Computed values

formula; symmetry; system; theory; remark; result; experiment
Mn4CrNb5; P4/mmm; biaxially strained by -1.5% in the (001) plane; DFT-PBEsol; -; net magnetic moment μ 0.01 μB/atom; -
SnMgCs2Se4; I-42m; -; r²SCAN-L; -; m_e* 0.41 mₑ; -
Ga5N2P2Sb; I-4m2; -; PET-OMat-S (machine-learned potential); without LO-TO splitting; highest optical phonon frequency at Γ 463 1/cm; -
Ga4NP3; P3m1; under 12 GPa pressure; GFN1-xTB (tight binding); -; average volume per atom 17.9 Å^3/atom; -
AuPbAs; P213; -; r²SCAN+SOC; -; DOS within ~0.4 eV of E_F 0.416 states/eV per atom; -
NaSeO4; P-1; in the NaSO4 lattice; DFT-PBEsol; -; median ħω of optical transitions 8.824 eV; -
U2OsC2; I4/mmm; +2.4% biaxial strain in the (001) plane; DFT-PBEsol; -; average volume per atom 14.9 Å^3/atom; -
bismuth monotelluride; Fm-3m; -; DFT-HSE06; doubtful: it includes the strain energy of another functional's geometry; E_f -0.04 eV/atom; BiTe (P-3m1): formation enthalpy = -34 kJ/mol (298 K, EMF of concentration cells)
Hg2Cd3Se3Te2; R3m; -; DFT-r2SCAN; -; E_f -0.47 eV/atom; -
SnFe3; P6_3/mmc; biaxially strained by +1% in the (10-10) plane; BLYP; -; "DOS within ~0.2 eV of E_F 0.642 states/eV per atom; spin polarization P close to the Fermi level -10.58 %; maximum local spin moment 2.209 μ_B"; unstrained SnFe3 (P63/mmc): ordered moment = 2.27 μB (single crystal, for Fe, 2 K, SQUID saturation magnetisation per Fe)
MgTl2CdF6; P4/mmm; at 3 GPa; DFT (LDA); doubtful; direction-averaged hole mass m_h (harmonic mean) 0.869 mₑ; -
yttrium disilicide; C2/c; in the NpSi2 lattice; MS-B86bl; -; DOS within ~0.4 eV of E_F 0.429 states/eV per atom; -
HfZr4CN4; R3m; +1.5% uniaxial strain along [1-100], other dimensions held; DFT-PBEsol; -; "DOS within ~0.2 eV of E_F 0.308 states/eV per atom; strain energy 3.634 meV/atom; uniaxial normal stress (compression negative) 6.768 GPa"; -
Sr3Ni2O5; Cmmm; -; DFT-PBEsol; doubtful; E_f -2.01 eV/atom; -
BeZnTe2; P-4m2; +1.5% biaxial strain in the (001) plane, other dimensions held; PET-OMat-S+D3(BJ) (machine-learned potential); -; "strain energy 4.144 meV/atom; average in-plane stress (σ_xx + σ_yy)/2 (tensile > 0) 1.705 GPa"; -
Cu3AgMo2Ni2; P4mm; -; PET-OMat-S (machine-learned potential); without LO-TO splitting; highest optical phonon frequency at Γ 251 1/cm; -
PtCaO3; P6_3mc; -; r²SCAN+rVV10; -; direction-averaged hole mass m_h (harmonic mean) 1.806 mₑ; -
Al6NiCo5; Cmmm; -; DFT-PBEsol; -; E_f -0.63 eV/atom; -
anatase titanium dioxide; -; -; Buckingham (force field); -; average volume per atom 11.3 Å^3/atom; volume = 11.35 Å³/atom (298 K, diffraction)
HgHO; C2/m; -; rev-vdW-DF2; -; average volume per atom 17.3 Å^3/atom; -
Al4CdZnO8; F-43m; under 8 GPa pressure; DFT-HSE06; -; calculated lowest direct bandgap 5.288 eV; -
CdKRbO2; I4mm; biaxially strained by -1.5% in the (001) plane; PBEsol+D3(BJ); -; average volume per atom 21.0 Å^3/atom; -
K3Cl2Br; P-3m1; -; DFT (LDA); -; direction-averaged hole mass m_h (harmonic mean) 1.670 mₑ; -
AuLaO3; Pm-3m; -; SevenNet-l3i5 (machine-learned potential); -; average volume per atom 14.4 Å^3/atom; AuLaO3 (Pbcm): volume = 15.02 Å³/atom (diffraction)
SnLi3Sr4; Pmm2; -; DFT-r2SCAN; doubtful: the cell isn't fully relaxed; average volume per atom 37.9 Å^3/atom; -
ZnCdMg2Te4; I-42m; -; SCAN+rVV10; doubtful: it includes the strain energy of another functional's geometry; configurational energy (P-4m2 ordering taken as zero) -3.552 meV/atom; -
InRbCs2F6; Fm-3m; -; DFT-PBEsol; -; "VRH shear modulus G 10.83 GPa; Young's modulus E in the Hill approximation 29.30 GPa; C11 71.39 GPa; C12 13.96 GPa; C44 4.85 GPa"; -
SnZrSi2O8; I-4; biaxially strained by -3% in the (001) plane; mBJ; -; m_e* 0.63 mₑ; -
Rh3YSi2; P6/mmm; -; DFT-HSE06; -; calculated E_g 0.00 eV; -
CuPt4Mn3; P4/mmm; -; DFT-PBEsol; not the ground state; frequency of the lowest Γ-point optical mode (negative values denote imaginary frequencies) 55.71 1/cm; -
gallium antimonide; Pa-3; biaxially strained by -1.6% in the (111) plane; DFT-r2SCAN; -; "unit-cell edge length a 7.456 Å; volumetric mass density 6.140 g cm⁻³; ⟨d_NN⟩ 2.622 Å; shortest center-to-vertex distance in the Ga coordination polyhedron 2.620 Å; distance from Ga to its farthest first-shell neighbor 2.698 Å; out-of-plane strain normal to (111) 0.889 %"; unstrained GaSb (sphalerite, F-43m): density = 5.619 g/cm³
Zn3SeTe2; C222; +0.75% biaxial strain in the (001) plane; DFT-PBEsol; doubtful: the gap is so narrow that the bands may be inverted; m_e* 0.04 mₑ; -